PBEsol predicts that tetragonal WPd2In [P4/mmm] has a volume per atom of 15.9 A^3/atom. PBEsol predicts that rhombohedral ZrSn3S8 [R-3m] has a volume per atom of 23.2 A^3/atom. PBEsol predicts that A15 V3Ge [Pm-3n] (-0.5% uniaxial strain along [001]) has a volume per atom of 13.0 A^3/atom. Experiment gives unstrained V3Ge (Pm-3n) a volume of 13.65 Å³/atom (diffraction). GFN1-xTB (tight binding) predicts that tetragonal lead diselenide [I4/mcm] ([100] axis strained uniaxially by +1.5%) has a volume per atom of 23.4 A^3/atom.